DFT results

RuPtAl<sub>2</sub> [P4/mmm]; r²SCAN; resistivity from phonons at 300 K (in the basal plane) 2.726 μΩ cm; resistivity from phonons at 300 K (along c) 3.726 μΩ cm; electron-phonon coupling constant λ 0.079; electrons' mean free path at 300 K 76.30 nm
ilmenite-type LiNbO<sub>3</sub>; r2SCAN+D3(BJ)-ATM; computed band gap 4.4 eV [expt.: LiNbO3 (phase not stated): band gap 4.19 eV (6 K, indirect, optical absorption)]
AgInSnTe<sub>2</sub>Se<sub>2</sub> [P1]; PBEsol; formation energy -0.3 eV/atom
MgSiO<sub>3</sub> [C2/m]; PBEsol; bulk modulus 137 GPa [expt.: MgSiO3 (ilmenite): bulk modulus 212 GPa (isothermal)]
SiP [C2/m], +3% uniaxial strain along [010]; rVV10; volume 21 Å³/atom [expt.: unstrained SiP (Cmc21): volume 20.64 Å³/atom (293 K, diffraction)]
Mo<sub>2</sub>TaNbC<sub>4</sub> [Pmm2]; vdW-DF3-opt1; formation energy -0.3 eV/atom
Sn<sub>3</sub>Pb<sub>2</sub>Si<sub>3</sub> [Amm2], at 3 GPa; PBEsol (remark: without LO-TO splitting); highest zone-center phonon 416 cm-1
Pb2Ge3C [Cm], at 6 GPa; r²SCAN; computed band gap 0.0 eV
Sc2TiCu3 [Cmmm], on the lattice of Sc2TiPd3; rev-vdW-DF2; magnetic moment 0.2 μB/atom
CaHOF [R3m], +1.6% biaxial strain in the (0001) plane, other dimensions held; optB88-vdW; computed smallest direct gap 4.737 eV
InO [I4/mmm]; r²SCAN; lattice constant a 3.923 Å; lattice constant c 9.514 Å; density 5.934 g/cm³; mean distance to the nearest neighbour 2.199 Å; shortest distance from O to its first shell of neighbours 2.199 Å; longest distance from O to its first shell of neighbours 2.199 Å
ZrTaMo<sub>2</sub> [Fm-3m]; revTPSS; computed band gap 0.0 eV